[HSE06@PBE] ordered Ga0.5Al0.5N (P3m1): theoretical lowest direct band-gap energy E_dir = 3.887 eV
[PBE] La3TiAl2O9 (P4/mmm), -1% uniaxial strain along [110]: net spin moment = 0.05 μ_B/atom
[PET-OMAD-S (machine-learned potential)] In2Au (R3m), uniaxially strained by +0.75% along [0001]: average volume per atom = 22.7 A^3/atom; vs experimental value: unstrained In2Au (Fm-3m): volume = 22.91 Å³/atom (diffraction)
[SevenNet-l3i5 (machine-learned potential)] Ni3O4 spinel: average volume per atom = 9.8 A^3/atom
[PBE] Ga3AlP3As (Cm), +2% biaxial strain in the (001) plane: lattice parameter a = 13.31 Å, b lattice parameter = 4.013 Å, c = 6.740 Å, density = 3.797 g/cm3, average nearest-neighbor distance ⟨d_NN⟩ = 2.410 Å, min. P–1NN distance = 2.379 Å
[EAM (force field)] Fe4Co5Pt (Cmmm), +1% uniaxial strain along [001], other dimensions held: elastic strain energy = 1.146 meV per atom, uniaxial normal stress (compression negative) = 3.141 GPa
[rev-vdW-DF2] In2SbBr (P-6m2): formation energy per atom = -0.23 eV/atom
[PBEsol] Al2InAs3 (P3m1): single-crystal elastic constant C33 = 128.1 GPa, single-crystal elastic constant C44 = 29.99 GPa, polycrystalline Poisson's ratio ν (Hill average) = 0.278, Vickers hardness H_V from an empirical formula = 5.185 GPa, longitudinal sound velocity v_l (polycrystalline) = 5.024 km/s, polycrystalline shear wave velocity = 2.784 km/s
[MACE-MPA-0 (machine-learned potential)] HgZnSSe (R3m) (remark: without LO-TO splitting): ω_max(Γ) = 272 cm⁻¹
[PET-OMat-S (machine-learned potential)] Ni3Co (R-3m), -1.5% uniaxial deformation along [0001], cell otherwise fixed: elastic strain energy = 2.958 meV per atom, uniaxial normal stress (compression negative) = -5.981 GPa
[LAK] Pt2CsTe3 (R-3m): harmonic mean of the directional hole effective masses = 0.843 m_e
[PBEsol] K2AgVTe4 (Fddd): theoretical lowest direct band-gap energy E_dir = 0.626 eV
[PBEsol] TaTiPb2O6 (P4/mmm), at p = 12 GPa: lattice parameter a = 3.918 Å, c = 7.830 Å, density = 10.21 g/cm3, average nearest-neighbor distance ⟨d_NN⟩ = 2.094 Å, avg. NN distance at the Pb site (12 neighbors) = 2.773 Å
[PET-OMAD-S (machine-learned potential)] monoclinic AlNbO4 (C2/m), +1.5% biaxial strain in the (100) plane: elastic strain energy = 5.220 meV per atom, direction-averaged in-plane stress σ_ip (positive for tension) = 4.615 GPa
[PBEsol] Cu8O3S (P-42m), uniaxially strained by -2% along [110]: conduction-band effective mass = 0.36 m_e
[PBEsol] P, 2D slab, uniaxial ε = -0.8% along the shortest lattice translation: in-plane lateral strain = 0.785 %
[PET-OMat-S (machine-learned potential)] VTi2MoO8 (Cmm2) (remark: without LO-TO splitting): ω_max(Γ) = 838 cm⁻¹
[PBEsol] sinoite (Si2N2O): longest O bond length in the first coordination shell = 1.633 Å
[PBE] IrRhCu6 (P-6m2), +2.4% biaxial strain in the (0001) plane: average DOS within approximately ±0.2 eV of the Fermi level = 0.941 states/eV per atom
[PBE] ZnLiN (P42/mmc): total-energy difference E − E(ordered F-43m) = 100.7 meV per atom
[rigid-ion Morse (force field)] NiO (P42/mmc), uniaxially strained by +1% along [100]: lowest optical phonon frequency at Γ (imaginary shown as negative) = 102.7 cm⁻¹
[MACE-MPA-0 (machine-learned potential)] Li2H6SeSO10 (P1), -0.8% biaxial strain parallel to (010): elastic strain energy = 0.225 meV per atom, direction-averaged in-plane stress σ_ip (positive for tension) = -0.417 GPa
[HSE06@PBE] Mg3CdSe4 (P-43m): theoretical bandgap energy = 2.79 eV
[MACE-MPA-0 (machine-learned potential)] Ir5Ce (P6/mmm), at p = 15 GPa: average volume per atom = 16.8 A^3/atom; vs experimental value: Ir5Ce (P6/mmm) at ambient pressure: volume = 17.43 Å³/atom (diffraction)
[revPBE] ordered AlP0.5As0.5 (Ima2): theoretical bandgap energy = 1.31 eV
[AM05] TaCSi (Fdd2), at p = 1.5 GPa: average DOS within approximately ±0.2 eV of the Fermi level = 0.433 states/eV per atom
[PBE+U] VFeLi2F7 (Imm2): net spin moment = 0.18 μ_B/atom
[r²SCAN] ordered Mg0.25Cd0.5Hg0.25S (Cm): density = 4.820 g/cm3, average nearest-neighbor distance ⟨d_NN⟩ = 2.502 Å, lattice parameter a = 15.23 Å, b lattice parameter = 4.143 Å, c = 7.139 Å, ∠(a, c) of the conventional cell = 117.9 deg
[LDA] Ti2LaKO6 (P4/mmm): average volume per atom = 11.5 A^3/atom
[PBE] ordered Mg0.25Zn0.75O (Pmm2), +0.75% biaxial strain parallel to (001) (remark: without LO-TO splitting): ω_max(Γ) = 530 cm⁻¹
[HSE03] Ge2VSbTe5 (P3m1): maximum local spin moment = 2.102 μ_B
[r²SCAN] WNb3O8 (Cmmm), +0.75% biaxial strain parallel to (100): longest O bond length in the first coordination shell = 2.112 Å, strain along the (100) plane normal = -0.269 %